Simulation summary

When FeGaAl in I4mm (at 6 GPa) is calculated with r2SCAN+rVV10, the average volume per atom is 12 Å³ per atom.

When HfRhP in Pnma is calculated with DFT (PBEsol), the average volume per atom is 15 Å³ per atom.

We ran r2SCAN+D3(BJ) on orthorhombic C2N2S in Pbca, #61 and found that its average volume per atom is 17 Å³ per atom. When C2N2S (Pbca) is measured, the volume is 18.88 Å³/atom (diffraction).

When tetragonal Ga4AsSb3 in I-42m, #121 is calculated with DFT (r2SCAN), the average volume per atom is 27 Å³ per atom.

When monoclinic Cu4SnPbS4Se2 in Cm, #8 is calculated with DFT (PBEsol), the average volume per atom is 21 Å³ per atom.

When rhombohedral IrCo3Pt in R3m, #160 is calculated with DFT (PBEsol), the average volume per atom is 12 Å³ per atom.

When triclinic Zn2Si2PSb2As in P1, #1 is calculated with PET-MAD-S 1.6 (machine-learned potential), the average volume per atom is 24 Å³ per atom.

We ran PET-OMat-S (machine-learned potential) on tetragonal NiAgGa4 in P4/mmm, #123 (uniaxial [001] strain of -2%) and found that its average volume per atom is 18 Å³ per atom.

We ran DFT (PBEsol) on Li4Co3IrTe8 in R-3m and found that its average volume per atom is 25 Å³ per atom.

We ran BEEF-vdW on BaRu2Ge2 in Fddd (at 4.5 GPa) and found that its average volume per atom is 21 Å³ per atom.

When monoclinic Zr4Fe2Pt2SbAs3 in C2, #5 is calculated with DFT (r2SCAN), the average volume per atom is 19 Å³ per atom.

We ran DFT (PBEsol) on tetragonal ZrPt8 in I4/mmm, #139 and found that its average volume per atom is 15 Å³ per atom.

When trigonal Ta3Cr2Mo4 in P-3m1, #164 (uniaxial [1-100] strain of +2.25%) is calculated with hybrid DFT (HSE06), the average volume per atom is 15 Å³ per atom.

We ran vdW-DF3-opt1 on orthorhombic WZrS4 in Cmm2, #35 and found that its average volume per atom is 20 Å³ per atom.

We ran DFT (PBEsol) on monoclinic La3Al15Si5O37 in Cc, #9 (remark: doubtful: the cell isn't fully relaxed) and found that its average volume per atom is 10 Å³ per atom.

We ran SevenNet-0 (machine-learned potential) on monoclinic Sc4N2Se3 in C2/m, #12 and found that its average volume per atom is 19 Å³ per atom.

We ran r2SCAN+D3(BJ) on orthorhombic V2TiWS8 in Pmm2, #25 and found that its average volume per atom is 18 Å³ per atom.

When SnCd4SSe4 in R3m is calculated with rev-vdW-DF2, the average volume per atom is 23 Å³ per atom.

When high quartz (SiO2) (uniaxial [0001] strain of -0.8%) is calculated with DFT (LDA), the average volume per atom is 14 Å³ per atom. Experimentally, unstrained SiO2 (P6222) has a volume of 13.23 Å³/atom (diffraction).

We ran r2SCAN+D3(BJ) on Pt3PdSe8 in P2/m and found that its average volume per atom is 22 Å³ per atom.

When orthorhombic CsO2Cl in Cmcm, #63 is calculated with DFT (r2SCAN), the average volume per atom is 23 Å³ per atom.

When TiTa2Fe3 in P4/mmm is calculated with DFT (r2SCAN) (remark: doubtful), the average volume per atom is 14 Å³ per atom.

We ran MACE-MPA-0 (machine-learned potential) on V3IrN in Pm-3m and found that its average volume per atom is 12 Å³ per atom.

When monoclinic ZrHfSe2Te2 in P2/m, #10 is calculated with r2SCAN+rVV10, the average volume per atom is 28 Å³ per atom.

When cubic Ru7Co in Fm-3m, #225 is calculated with DFT (PBEsol), the average volume per atom is 13 Å³ per atom.

When hexagonal ZrS in P63/mmc, #194 is calculated with PET-OMat-S (machine-learned potential), the average volume per atom is 18 Å³ per atom. In experiments on ZrS (P4/nmm), the volume is 19.88 Å³/atom (diffraction).

When tetragonal TaPt2Ni in I4/mmm, #139 (uniaxial [001] strain of +2%) is calculated with DFT (r2SCAN), the average volume per atom is 15 Å³ per atom.

When orthorhombic Co2Pt in Cmcm, #63 (uniaxial [100] strain of -2.4%) is calculated with MEAM (force field), the average volume per atom is 13 Å³ per atom.

We ran DFT (r2SCAN) on hexagonal Hf6ZnBi2 in P-62m, #189 (remark: doubtful) and found that its average volume per atom is 22 Å³ per atom.

We ran hybrid DFT (HSE06) on EuCa2Sn4 in Immm and found that its average volume per atom is 31 Å³ per atom.

We ran optPBE-vdW on tetragonal HfPdAg in I4mm, #107 (uniaxial [110] strain of -1%) and found that its average volume per atom is 18 Å³ per atom.

We ran DFT (r2SCAN) on orthorhombic Bi2WO6 in Aea2, #41 ((001)-plane biaxial strain: -4.5%) and found that its average volume per atom is 13 Å³ per atom. When unstrained Bi2WO6 (Pca21) is measured, the volume is 13.55 Å³/atom (diffraction).